First-principles data

At the PBEsol+D3(BJ) level, Mg3Zn5O8 [P3m1, no. 156] (ordered, space group P3m1, 25% unlike pairs) shows a calculated energy gap of 1.2 eV. According to rSCAN, rhombohedral bismuth ((0001) in-plane biaxial strain of -1.5%, no out-of-plane cell relaxation) has a DOS within ~0.2 eV of EF of 0.081 states/eV per atom, an energy difference ΔE with respect to the unstrained lattice of 5.080 meV/atom and an average in-plane stress (tensile positive) of -1.518 GPa. At the PBEsol+U level, cubic perovskite potassium manganese trifluoride [Pm-3m, no. 221] shows a V/N of 15 Å³/atom. In experiments on KMnF3 (Pm-3m), the volume is 14.68 Å³/atom (240 K, diffraction). At the SevenNet-0 (machine-learned potential) level, InAlS3 [R3c, no. 161] ((0001) in-plane biaxial strain of +2%, no out-of-plane cell relaxation) shows an energy difference ΔE with respect to the unstrained lattice of 9.317 meV/atom and an average in-plane stress (tensile positive) of 3.628 GPa. At the PET-OMAD-S (machine-learned potential) level, Al4NP2Sb [P-4m2, no. 115] shows a C44 of 49.33 GPa, a Poisson's ratio (Voigt–Reuss–Hill average) of 0.323, a Vickers hardness (empirical model) of 5.402 GPa, a polycrystalline P-wave velocity of 6.386 km s⁻¹, a polycrystalline transverse sound velocity of 3.268 km s⁻¹ and a Debye temperature from elastic constants of 408.9 K. At the MS2 level, a 2D sheet of CdH2O2 (remark: doubtful) shows a hole effective mass (harmonic mean over directions) of 1.257 m0. According to PET-MAD-S 1.6 (machine-learned potential), CaMg2Bi2 [P-3m1, no. 164] (ε_[0001] = +1.5%, uniaxial) has a V/N of 31 Å³/atom. In experiments on unstrained CaMg2Bi2 (P-3m1), the volume is 29.57 Å³/atom (173 K, diffraction). According to PBEsol, SrHf7 [Pmm2] has a unit-cell parameter a of 3.190 Å, a unit-cell edge length b of 10.25 Å, a c-axis lattice parameter of 5.657 Å, a volumetric mass density of 12.00 g/cm3, an average nearest-neighbor distance ⟨dNN⟩ of 3.082 Å and a d_min(Hf–first shell) of 3.012 Å. According to PBE+D3(BJ), WTaSeTe3 [P3m1] has a DOS within ~0.2 eV of EF of 0.667 states/eV per atom. At the PBE level, titania [Fd-3m, no. 227] shows a calculated energy gap of 3.3 eV. Measurements on TiO2 (phase not stated) find a band gap of 3.12 eV (300 K). At the PBE0@PBE level, 2H-lead(II) iodide shows a calculated direct band gap of 3.542 eV. Measurements on it find a band gap of 2.5 eV. According to PBE, MgHg3Ti2Se8 [C2, no. 5] has an E_form of -0.6 eV atom⁻¹. At the r2SCAN level, VWSi4 [Cmmm] (+0.5% uniaxial strain along [100]) shows a V/N of 13 Å³/atom. At the PBE level, SbTaO4 [Cmmm, no. 65] (remark: doubtful) shows a hole effective mass (harmonic mean over directions) of 1.427 m0. At the r2SCAN level, Sc2Al3BN6 [P3m1, no. 156] shows an electron effective mass m* of 0.70 m0. According to PBE, chromium niobate [Cmmm, no. 65] (treated as non-magnetic) has a V/N of 11 Å³/atom. At the PBEsol level, Ta2NbWCo12 [I4/mmm, no. 139] ((001) in-plane biaxial strain of +1.6%, no out-of-plane cell relaxation) shows an average nearest-neighbor distance ⟨dNN⟩ of 2.537 Å, a d_min(Ta–first shell) of 2.559 Å and a largest Ta–ligand distance in the first coordination shell of 2.578 Å. According to PBE, Ta3NbO10 [Pm, no. 6] has a calculated direct band gap of 2.691 eV. At the PBE level, Sr2TiRuO6 [I4/m, no. 87] (-3.6% (100) biaxial strain) (remark: doubtful) shows a net magnetic moment μ of 0.2 μ_B/atom. According to PBEsol, Na2Sb4O11 [R-3c, no. 167] has a V/N of 12 Å³/atom. According to r2SCAN, In2AlGaSb3As [Cm] has a V/N of 30 Å³/atom. At the PBE level, HfTa2Nb2N5 [I4mm, no. 107] (-0.75% (001) biaxial strain) shows an average in-plane stress (tensile positive) of -6.029 GPa. According to PET-MAD-S 1.6 (machine-learned potential), Al3B2As3Sb2 [R3m, no. 160] (under 4 GPa) has a V/N of 20 Å³/atom. According to optB88-vdW, TaGe2Sb [P3m1, no. 156] (remark: doubtful: it includes the strain energy of another functional's geometry) has an E_form of 0.4 eV atom⁻¹. According to LDA, PbSiCSn [Pmm2, no. 25] (in the unit cell of GeSiCSn) has a DOS within ~0.2 eV of EF of 0.259 states/eV per atom and a ⟨vF⟩ of 8.547 10⁵ m/s. According to PBE, Ga2PSb [R3m, no. 160] (in the unit cell of In2PSb) (remark: without LO-TO splitting) has a highest Γ-point phonon frequency of 252 cm^-1. According to PBE, Y2AlN3 [P-3m1, no. 164] (under 3 GPa) has a calculated energy gap of 0.5 eV. At the PBE level, HgMnS2 [P3m1] (on the lattice of CdMnS2) shows a largest local spin magnetic moment μ_spin of 4.241 μ_B. According to GFN1-xTB (tight binding), RuNi4Si10 [R-3m, no. 166] has a V/N of 15 Å³/atom. At the r2SCAN level, tetragonal PTO shows a calculated energy gap of 2.1 eV. At the PBEsol level, AuCuSn8 [C222] (-2% uniaxial strain along [100]) (remark: doubtful: the k-mesh, or the interpolation on it, may be too coarse) shows an average strain perpendicular to the loading direction of 0.790 %. According to MACE-MPA-0 (machine-learned potential), Pd4SiGe3 [I4mm, no. 107] has a bulk modulus K of 112 GPa.